{"compound": "Fe2LaC2", "space_group": "Fddd", "system": "(010)-oriented surface, film 8.5 angstroms in thickness", "method": "OFR2", "theoretical band gap [eV]": 0.00}
{"compound": "CoCrLiIO6", "space_group": "R3", "method": "HSE06 hybrid DFT", "theoretical band gap [eV]": 2.60}
{"compound": "In2Tl3I5", "space_group": "C2/m", "system": "(100)-oriented surface, film 14.0 angstroms in thickness", "method": "GGA-PBEsol", "remark": "doubtful: the cells may differ in a second way, such as a distortion that only some of them made, so their differences needn't come from the stated change", "theoretical band gap [eV]": 1.80}
{"compound": "YCuZn", "space_group": "P-62m", "system": "(10-10) surface, 18.3 Å film", "method": "HSE06 hybrid DFT", "theoretical band gap [eV]": 0.00}
{"compound": "BiBaS2F", "space_group": "P4/nmm", "method": "DFT-LDA", "theoretical band gap [eV]": 0.76}
{"compound": "Ge2Sb2Se5", "space_group": "P-3m1", "system": "ultrathin sheet, layer count 2", "method": "HSE06@PBE", "theoretical band gap [eV]": 0.55}
{"compound": "Rh2Pd7", "space_group": "P-31m", "system": "(10-10) surface, 8.2 Å film", "method": "HSE06 hybrid DFT", "theoretical band gap [eV]": 0.00}
{"compound": "Sc2TiZn3", "space_group": "P4/mmm", "system": "(110) surface, 13.7 Å film", "method": "GGA-PBEsol", "theoretical band gap [eV]": 0.00}
{"compound": "In2Li3", "space_group": "R-3m", "system": "(10-11)-oriented surface, film 3.9 angstroms in thickness", "method": "r2SCAN meta-GGA", "theoretical band gap [eV]": 0.00}
{"compound": "Rb2TeBr4I2", "space_group": "I4/m", "method": "DSH", "theoretical band gap [eV]": 3.04}
{"compound": "Cd3Pb4Te2SSe4", "space_group": "Cm", "method": "r2SCAN meta-GGA", "theoretical band gap [eV]": 0.77}
{"compound": "ordered Sn0.8Ge0.2Se", "space_group": "I4", "system": "(110)-oriented surface, film 13.1 angstroms in thickness", "method": "HSE06 hybrid DFT", "theoretical band gap [eV]": 0.89}
{"compound": "Pt7Mg3", "space_group": "C2/m", "system": "(100)-oriented surface, film 20.8 angstroms in thickness", "method": "r2SCAN meta-GGA", "theoretical band gap [eV]": 0.00}
{"compound": "Sn2CuAuPd", "system": "(11-20)-oriented slab, slab thickness of about 9 Å, surface indexed in the ordered cell", "method": "HSE06 hybrid DFT", "theoretical band gap [eV]": 0.00}
{"compound": "rock-salt PuSb", "system": "(001)-oriented surface, film 9.2 angstroms in thickness", "method": "GGA-PBEsol", "theoretical band gap [eV]": 0.00}
{"compound": "Hf2ScCaN4", "space_group": "Imma", "system": "(110)-oriented surface, film 6.9 angstroms in thickness", "method": "r2SCAN meta-GGA", "theoretical band gap [eV]": 0.00}
{"compound": "BaCu2Al", "space_group": "Pmmn", "method": "GGA-PBEsol", "theoretical band gap [eV]": 0.00}
{"compound": "Al2GaScN4", "space_group": "Pm", "method": "r2SCAN meta-GGA", "theoretical band gap [eV]": 3.56}
{"compound": "Bi2Sb4Se4Te5", "space_group": "Cm", "system": "ultrathin sheet, layer count 2", "method": "HISS", "theoretical band gap [eV]": 0.61}
{"compound": "Cs2TiF6", "space_group": "Fm-3m", "system": "(110) surface, 9.5 Å film", "method": "HISS+SOC", "theoretical band gap [eV]": 8.08}
{"compound": "Tl4CdHgSi2Te8", "space_group": "P-42m", "method": "r2SCAN meta-GGA", "theoretical band gap [eV]": 0.87}
{"compound": "Pb2Sr2S2TeSe", "space_group": "Pm", "method": "LC-ωPBE", "theoretical band gap [eV]": 6.43}
{"compound": "Ni2Sc3Mg2", "space_group": "Cmmm", "system": "(110)-oriented surface, film 10.8 angstroms in thickness", "method": "HSE06 hybrid DFT", "theoretical band gap [eV]": 0.00}
{"compound": "Ti2SbTe2", "space_group": "R-3m", "system": "ultrathin sheet, layer count 2", "method": "HSE06+D3(BJ)", "theoretical band gap [eV]": 0.00}
{"compound": "VTi2Zr2N5", "space_group": "I4mm", "system": "(110)-oriented surface, film 4.4 angstroms in thickness", "method": "GGA-PBEsol", "theoretical band gap [eV]": 0.00}
{"compound": "RhNb", "space_group": "P2/m", "system": "(001)-oriented surface, film 4.5 angstroms in thickness", "method": "HSE03", "theoretical band gap [eV]": 0.00, "experiment": "bulk RhNb (phase not stated): band gap = 0 eV (a metal, no gap)"}
{"compound": "Ag2SrGeS4", "space_group": "Pmn21", "method": "r2SCAN+rVV10", "remark": "doubtful: it relaxed to a cell whose proportions differ from the given one's by over 8%", "theoretical band gap [eV]": 1.65, "experiment": "Ag2SrGeS4 (tetragonal Ag2BaGeS4 type, I-42m): band gap = 1.73 eV (powder, diffuse reflectance)"}
{"compound": "MgCa5TeS5", "space_group": "Cm", "method": "HSE06 hybrid DFT", "theoretical band gap [eV]": 3.07}
{"compound": "Hg3ZnBa8O12", "space_group": "P1", "method": "GGA-PBEsol", "theoretical band gap [eV]": 1.48}
{"compound": "Zn4MgS3Te2", "space_group": "R3m", "system": "(11-20)-oriented surface, film 6.0 angstroms in thickness", "method": "HSE06 hybrid DFT", "theoretical band gap [eV]": 3.10}
{"compound": "NiPt3", "system": "(100)-oriented slab, ~8 Å thick", "method": "GGA-PBEsol", "theoretical band gap [eV]": 0.00}
{"compound": "Pt5Se9Te", "space_group": "Cm", "system": "sheet, 2 layers", "method": "HSE06+D3(BJ)", "theoretical band gap [eV]": 0.81}